CHGNet 0.3.0 (machine-learned potential) run on rutile-type silicon dioxide finished: shear modulus (Hill average) = 150.3 GPa, Young's modulus (Hill average) = 363.4 GPa, elastic constant C11 = 301.6 GPa, elastic constant C12 = 145.2 GPa, elastic constant C13 = 131.8 GPa, elastic constant C33 = 484.3 GPa; vs lab value: shear modulus 220 GPa (stishovite, 298 K, Voigt-Reuss-Hill average), Young's modulus 536.2 GPa (stishovite), C11 453 GPa (stishovite (rutile structure), 298 K), C12 211 GPa (stishovite (rutile structure), 298 K), C13 203 GPa (stishovite (rutile structure), 298 K), C33 776 GPa (stishovite (rutile structure), 298 K)
GW (G0W0 from PBE) run on Ga3InN4 (No. 156), +1% biaxial strain in the (0001) plane finished: computed smallest direct gap = 1.216 eV; vs lab value: Ga3InN4 (alloy, P63mc): band gap 2.55 eV (film, 105 nm, 295 K, optical transmission)
AM05 run on Mn2Te3 (No. 148) finished: density of states within about 0.2 eV of the Fermi level = 0.756 states/eV per atom, largest spin moment on one atom = 2.618 μB
AM05 run on vanadium(IV) oxide (No. 225) (remark: doubtful: it includes the strain energy of another functional's geometry) finished: formation energy = -2.03 eV/atom; vs lab value: VO2 (P21/c): formation enthalpy -2.466 eV/atom (298 K, Kubaschewski thermochemical tables)
PET-OMAD-S (machine-learned potential) run on As3LaSb2 (No. 187), +1.5% biaxial strain in the (10-10) plane, other dimensions held finished: energy relative to the unstrained cell = 5.062 meV/atom, mean in-plane stress, positive in tension = 2.052 GPa
DFT-PBE run on GaInO3 (No. 161), -1.5% biaxial strain in the (11-20) plane finished: mean electron effective mass = 0.17 m_e
DFT-PBE run on LaCo3Si (P4/nmm) finished: net magnetic moment = 0.00 μB/atom
vdW-DF-cx run on TiO2(B) (C2/m), +1.5% uniaxial strain along [010] (remark: doubtful) finished: hole mass (harmonic mean over directions) = 3.785 m_e; vs lab value: unstrained TiO2 (anatase, I41/amd): hole mass 0.8 m_e
DFT-PBE run on purple plague (AuAl2) (No. 225), +1.5% uniaxial strain along [001] finished: density of states within about 0.2 eV of the Fermi level = 0.308 states/eV per atom, mean Fermi velocity = 10.81 10⁵ m/s, energy relative to the unstrained cell = 0.896 meV/atom, uniaxial stress, positive in tension = 1.006 GPa
PBE0 run on 2H-tungsten telluride finished: computed band gap = 1.88 eV; vs lab value: WTe2 (1T'): band gap 0.06 eV (monolayer, film, epitaxial, approximate, spin-orbit gap, STS and ARPES)
DFT-PBEsol run on Mg2Se3TeZn2 (No. 6) finished: mean electron effective mass = 0.13 m_e
optB88-vdW run on NbSiTa (No. 46) finished: computed band gap = 0.00 eV